Calculated properties

According to DFT-HSE06, BaTi(PO4)2 (P-3m1) has a computed minimum direct band gap of 4.10 eV and a computed fundamental gap including spin–orbit effects of 4.05 eV. As measured, BaTi(PO4)2 (phase not stated) has a band gap of 3.8 eV (298 K). At the r²SCAN+U level, Li2MgNiF6 (R3) shows a computed minimum direct band gap of 5.49 eV. At the DFT-HSE06 level, BaHgZnF6 (P312) shows a computed minimum direct band gap of 5.10 eV, a computed fundamental gap including spin–orbit effects of 4.87 eV and a computed min. direct gap (incl. SOC) of 4.97 eV. At the DFT-HSE06 level, C15H23AlSi (P-1) shows a computed minimum direct band gap of 3.50 eV and a computed fundamental gap including spin–orbit effects of 3.45 eV. At the DFT-HSE06 level, Li2CoMn(PO4)2 (P21/m) shows a computed minimum direct band gap of 4.45 eV. According to r²SCAN+rVV10, NpP2S7 (Fddd) has a computed minimum direct band gap of 1.14 eV and a computed fundamental gap including spin–orbit effects of 1.04 eV. At the DFT-r2SCAN level, Li6Yb(BO3)3 (P21/c) shows a computed minimum direct band gap of 1.04 eV and a computed fundamental gap including spin–orbit effects of 0.85 eV. According to DFT-HSE06, LaBeTiN3 (P21/m) has a computed minimum direct band gap of 1.14 eV and a computed fundamental gap including spin–orbit effects of 1.08 eV. According to DFT-HSE06, LaSi3N5 (P212121) has a computed minimum direct band gap of 4.80 eV and a computed fundamental gap including spin–orbit effects of 4.72 eV. Experiment gives it an optical gap of 4.5 eV (as the onset of absorption, at an unstated temperature, by diffuse reflectance). According to DFT-HSE06, Pa3SiN6 (Cmc21) has a computed minimum direct band gap of 0.76 eV. According to DFT-HSE06, Fe2AlO2(BO3) (Pbam) has a computed minimum direct band gap of 2.88 eV. According to DFT-HSE06, CsEuP4O12 (P21/c) has a computed minimum direct band gap of 3.66 eV. According to DFT-HSE06, Rb2CrI2Cl2 (Cmce) has a computed minimum direct band gap of 2.89 eV and a computed fundamental gap including spin–orbit effects of 2.88 eV. According to DFT-HSE06, C13H14N4O3S (P-1) has a computed minimum direct band gap of 4.16 eV and a computed fundamental gap including spin–orbit effects of 4.14 eV. According to DFT-HSE06, RbNdBeF6 (P21/m) (remark: 4f levels left out) has a computed minimum direct band gap of 9.68 eV. According to DFT-HSE06, FrK5I6 (C2/m) has a computed minimum direct band gap of 4.84 eV, a computed fundamental gap including spin–orbit effects of 4.50 eV and a computed min. direct gap (incl. SOC) of 4.50 eV.